Calculations on NiO (space group Fm-3m) with DFT (PBEsol) (remark: not the ground state; doubtful; without LO-TO splitting) yield a maximum zone-center phonon frequency (no LO-TO splitting) of 338 cm-1. Measurements on it find a highest zone-centre phonon of 399 cm⁻¹ (at room temperature, by infrared reflectivity, on a single crystal). With DFT (PBE), we obtain for CsCl-type RbBr (space group Pm-3m) (+1.5% uniaxial strain along [110]) a volume per atom of 37.2 Å3/atom. As measured, unstrained RbBr (Fm-3m) has a volume of 40.65 Å³/atom (diffraction). Calculations on MgO₂Sn (space group No. 99) with SCAN yield an electron effective mass of 0.50 m_0. Calculations on BiHfLiO₆Ti (space group No. 216) (under 9 GPa pressure) with HSEsol yield a computed VBM–CBM gap of 2.54 eV.